{"formula": "AuCrS2", "sg": "R-3m, No. 166", "case": "under biaxial strain of +1% in the (10-10) plane", "xc": "HSE06", "maximum zone-centre vibrational frequency of the computational cell [cm⁻¹]": 431.4, "max. atomic spin moment ms [μ_B]": 2.975, "elastic strain energy [meV/atom]": 2.736, "average of the two in-plane principal stresses (tension taken as positive) [GPa]": 2.227}
{"formula": "CuHg2GaSe4", "sg": "I-4, No. 82", "xc": "HSE06", "calculated minimum direct energy gap [eV]": 0.467, "orientationally averaged effective hole mass (harmonic average) [m_e]": 0.125}
{"formula": "In4GaN2Sb3", "sg": "R3m, No. 160", "xc": "HSE12s", "remark": "doubtful", "DOS within ~0.2 eV of EF [states/eV per atom]": 0.149}
{"formula": "silver gallium telluride", "sg": "R-3m, No. 166", "measured": "AgGaTe2 (I-42d): volume = 29.51 Å³/atom (diffraction)", "xc": "PET-MAD-S 1.6 (machine-learned potential)", "mean atomic volume [Å3/atom]": 24.9}
{"formula": "ThCdNAs", "sg": "R-3m, No. 166", "xc": "revPBE0+SOC", "calculated minimum direct energy gap [eV]": 1.768, "arithmetic mean of the Voigt and Reuss shear moduli [GPa]": 49.48, "polycrystalline Young's modulus (Hill) [GPa]": 125.2, "C11 [GPa]": 158.5, "C12 [GPa]": 67.03, "C13 [GPa]": 51.49}
{"formula": "RhCu5", "sg": "P2/m, No. 10", "xc": "PBEsol", "DOS within ~0.4 eV of EF [states/eV per atom]": 0.583}
{"formula": "AgCr4NiTe8", "sg": "F-43m", "xc": "r²SCAN", "remark": "doubtful", "mean atomic volume [Å3/atom]": 25.8}
{"formula": "InHfF5", "sg": "Imm2, No. 44", "xc": "SevenNet-0 (machine-learned potential)", "remark": "doubtful", "mean atomic volume [Å3/atom]": 21.9}
{"formula": "anti-NiAs-type niobium nitride", "case": "+0.8% [0001] uniaxial strain", "measured": "unstrained NbN (P63/mmc): volume = 10.55 Å³/atom (diffraction)", "xc": "r²SCAN", "mean atomic volume [Å3/atom]": 10.7}
{"formula": "SrAuP", "sg": "P-6m2, No. 187", "xc": "HISS", "DOS within ~0.2 eV of EF [states/eV per atom]": 0.077}
{"formula": "Ba4Ca2HfO8", "sg": "I4/mmm", "xc": "LDA", "formation energy from the elements [eV atom⁻¹]": -3.24}
{"formula": "Ge9C", "sg": "R3m, No. 160", "case": "under uniaxial strain of +1.6% in the [0001] direction, other dimensions fixed", "xc": "PET-OMAD-S (machine-learned potential)", "remark": "without LO-TO splitting", "maximum zone-center phonon frequency (no LO-TO splitting) [cm⁻¹]": 593}
{"formula": "In2Ga3Al2P7", "sg": "R3m, No. 160", "xc": "SCAN+rVV10", "calculated Eg [eV]": 1.26}
{"formula": "TiIr5P", "sg": "P4/mmm, No. 123", "case": "constrained to the TiPt5P lattice", "xc": "r²SCAN", "softest optical mode frequency at q = 0 (negative if unstable) [cm⁻¹]": 79.79}
{"formula": "SnSi5", "sg": "I-4m2", "case": "-1.5% uniaxial strain along [001]", "xc": "PET-OMAD-S (machine-learned potential)", "mean atomic volume [Å3/atom]": 22.0}
{"formula": "Na2O", "sg": "P42/mnm", "xc": "r²SCAN", "maximum zone-centre vibrational frequency of the computational cell [cm⁻¹]": 399.0}